We ran r²SCAN on Na5RuO4 (C2/m, no. 12) and found that its atomic volume is 14.3 Å3/atom. When Sc8Ti10N21 (Cm, no. 8) is calculated with r²SCAN, the atomic volume is 10.9 Å3/atom. We ran r²SCAN on Fe3Pt (Pm-3n, no. 223) and found that its atomic volume is 13.2 Å3/atom. Experimentally, Fe3Pt (Pm-3m) has a volume of 12.97 Å³/atom (diffraction). When Ba2TiSiP4 (Fddd, no. 70) is calculated with r²SCAN, the D_calc is 3.75 g/cm³, the energy relative to competing phases is 48 meV/atom and the atomisation energy per atom is 4.42 eV atom⁻¹. When Mg3Si4(BF4)6F16 (P-3, no. 147) (gap: G0W0, wavelength: 150, thickness: 500) is calculated with r²SCAN, the computed Kane energy at the minimum direct band gap is 0.01 eV. When Lu3MgZrN5 (Cm) (element: Mg) is calculated with r²SCAN, harmonic, the minimum optical phonon frequency at q = 0 (r2SCAN, imaginary given as negative) is 122 cm-1, the highest q = 0 phonon frequency from the analytic part of the r2SCAN dynamical matrix is 579 cm-1, the r2SCAN minimum phonon frequency ω_min over cell-doubling modes (< 0 if imaginary) is 79 cm-1, the wavenumber of the largest imaginary mode at the r²SCAN level (written as negative, 0 if absent) is 0 cm-1, the highest lattice vibrational frequency from the r2SCAN meta-GGA is 638 cm-1 and the r2SCAN phonon frequency averaged over all modes is 318 cm-1. When HgBrF2 (P-3m1, no. 164) is calculated with HSE06, the computed electronic band gap is 0.00 eV. We ran r²SCAN on a (0 1 0)-oriented ZnIn2As2Te surface (Imm2, no. 44) and found that its surface energy σ is 0.41 J/m². We ran r²SCAN+rVV10 on GaSn3As5 (P222) and found that its D_calc is 5.60 g/cm³, its energy relative to competing phases is 19 meV/atom and its atomisation energy per atom is 3.34 eV atom⁻¹. We ran r²SCAN+rVV10 on ScNbF7 (Imma, no. 74) and found that its atomic volume is 16.1 Å3/atom. We ran r²SCAN+rVV10 on Bi3GaSe6 (Pnma, no. 62) and found that its enthalpy of formation is -0.46 eV atom⁻¹. When Ca2La3Ge5 (P21/c, no. 14) is calculated with r²SCAN, the atomic volume is 26.4 Å3/atom.